Simulation summary

Compound  Space group  System  Method  Calculated electronic band gap [eV]  experimental value
CdPb2SeTe2  P-3m1  -  DFT-PBE  0.24  -
Ge2SeS  Pmc21  (001) plane strained biaxially by -1.2%  HSE06@PBE  1.19  unstrained Ge2SeS (alloy, Pnma): band gap 1.38 eV (polarised absorption and photoreflectance)
AuPt3  Pm-3m  keeping the Fe3Au lattice  WC  0.00  -
ReMo2S6  Cm  (001) plane strained biaxially by -1.5%  DFT-PBE  0.00  -
NbTaLa2O8  C2  (100) plane strained biaxially by -1.5%  HSE06@PBE  5.73  -
ilmenite-type magnesium metastannate  -  -  HSE06@PBE  4.42  MgSnO3 (phase not stated): optical gap 3.38 eV (film, direct allowed, spray-deposited from 1:1 Mg:Sn solution, annealed at 500 C, Tauc plot)
PdNa2C2  P-3m1  -  DFT-r2SCAN  1.02  smallest direct gap 2.09 eV (powder, diffuse reflectance)
Al4In2N3Sb3  P3m1  at 6 gigapascals  LAK  0.00  -
Nb2Ti2HfN5  R3m  under uniaxial strain of -2% in the [11-20] direction  DFT-r2SCAN  0.00  -
Al2GaPAs2  P3m1  -  PBE0@PBE  2.62  -
cubic perovskite lead metastannate  -  -  HSE06@PBE  3.38  PbSnO3 (Fd-3m): band gap 2.8 eV (powder, UV-vis diffuse reflectance)
GaSbTe3  Cc  -  PBE0  1.76  -
Cd2SeTe  R3m  -  PBEsol0  1.68  -
RuWO4  Cmmm  -  DFT-PBE  0.00  -
Ga3InN4  Amm2  -  HSE06@PBE  1.73  In0.25Ga0.75N (alloy, wurtzite, P63mc): band gap 2.71 eV (film, spectroscopic ellipsometry)
AlGa3N4  P3m1  [0001], [1-100] shear strain component = +2.4%  PBE0@PBE  4.12  AlGa3N4 (alloy, P63mc): band gap 3.95 eV (film, 106 nm, 300 K, spectroscopic ellipsometry)